Computed values

rVV10 run on Al₄TeSeS₂ in P3m1 finished: lowest zone-centre optic mode frequency (negative when imaginary) = 22.64 cm^-1
DFT (r2SCAN) run on rocksalt HfN finished: incompressibility = 292 GPa; vs expt.: bulk modulus = 260 GPa
DFT (r2SCAN) run on Be₂Na₂O₃ in P2₁/c finished: lowest zone-centre optic mode frequency (negative when imaginary) = 97.92 cm^-1
DFT-PBEsol run on Cd₅Se₂Te₃ in I4̄m2, at 4 GPa finished: effective mass of electrons = 0.07 m_e
DFT (r2SCAN) run on MoZrTi₂Si₄ in Pmm2 finished: E_form = -0.41 eV per atom
WC run on PbGaCr₆ in Pm3̄ finished: mean density of states in a window of roughly ±0.2 eV centred on E_F = 0.785 states/eV per atom
DFT (r2SCAN) run on Ni₂GeSi in Pmn2₁ finished: mean density of states in a window of roughly ±0.2 eV centred on E_F = 0.297 states/eV per atom
DFT-PBE run on BiPt in P6₃/mmc, on the lattice of PtSn finished: lowest zone-centre optic mode frequency (negative when imaginary) = 92.06 cm^-1
DFT-PBE run on B₂NP in R3m, +1.5% biaxial strain in the (0001) plane (remark: without LO-TO splitting) finished: highest optical phonon frequency at Γ = 960 cm^-1
DFT-PBE run on Sn₅NiPt₅ in P2₁/m finished: theoretical gap between occupied and unoccupied bands at the sampled k-points (may overestimate the band gap, reported as 0 below 0.1 eV) = 0.00 eV
RPBE run on Bi₂O₂Se in I4/mmm, +1.6% biaxial strain in the (110) plane, other dimensions held finished: theoretical energy gap = 0.22 eV
GFN1-xTB (tight binding) run on Ag₂ClBr in P3m1 finished: lowest zone-centre optic mode frequency (negative when imaginary) = 27.23 cm^-1
MS2 run on CuPt-ordered AlInP₂ finished: theoretical energy gap = 1.67 eV; vs expt.: In0.5Al0.5P (zincblende random alloy, F-43m): smallest direct gap = 2.6 eV (film, low-temperature optical absorption)
DFT-PBE run on NiCoRuSi₆ in P3m1, -2.25% uniaxial strain along [0001] finished: mean density of states in a window of roughly ±0.2 eV centred on E_F = 0.368 states/eV per atom, energy relative to the unstrained structure = 4.054 meV/atom, uniaxial tensile stress (negative in compression) = -4.404 GPa
PBE+D3(BJ) run on TaTiS2Se2 in P-6m2 finished: E_form = -1.06 eV per atom
DFT (LDA) run on Zn6WO8 in Fm-3m, at 2 GPa finished: average volume per atom = 10.3 Å³/atom